Computed values

vanadia (V2O5) [P21/c, no. 14], atomically thin sheet, N = 2 layers by DFT-LDA -> calculated band gap 2.36 eV; vs measured: bulk V2O5 (Pmmn): band gap = 2.34 eV
FrZnI3 [Cmc21, no. 36], (0 1 0) facet, 14.7 Å slab by HSE06 hybrid DFT -> calculated band gap 4.15 eV
yttrium tetraboride (YB4) [P4/mbm, no. 127] by TM -> calculated band gap 0.00 eV; vs measured: band gap = 0 eV (tetragonal, a metal, no gap)
GaAl4As2Sb3 [I-4m2, no. 119] by HISS -> calculated band gap 1.84 eV
Bi2Se2Te [C2/m, no. 12] by r²SCAN+D3(BJ) -> calculated band gap 1.00 eV; vs measured: Bi2Se2Te (alloy, R-3m): band gap = 0.25 eV (ARPES at 10-80 K)
ordered GeSe0.5Te0.5 [Pmc21, no. 26], atomically thin sheet, layer number N = 1 by GW (G₀W₀@r²SCAN) -> calculated band gap 1.59 eV
Zr3FeAl3Si2 [P-62m], (10-10) surface, 5.7 Å film by HSE06 hybrid DFT -> calculated band gap 0.00 eV
Ir2CoZn [R3m, no. 160] by HSE06 hybrid DFT -> calculated band gap 0.00 eV
silver monofluoride (AgF) [P63/mmc, no. 194] by optPBE-vdW -> calculated band gap 0.00 eV; vs measured: AgF (phase not stated): band gap = 2.8 eV (single crystal, indirect)
ordered InP0.5Sb0.5 [P21/m, no. 11], (0 1 0) facet, 11.0 Å slab by WC -> calculated band gap 0.00 eV
Ca3Hg2As4 [C2/m, no. 12] by r²SCAN+SOC -> calculated band gap 0.00 eV
Fe4CoPt3 [I4/mmm, no. 139] by HISS -> calculated band gap 0.00 eV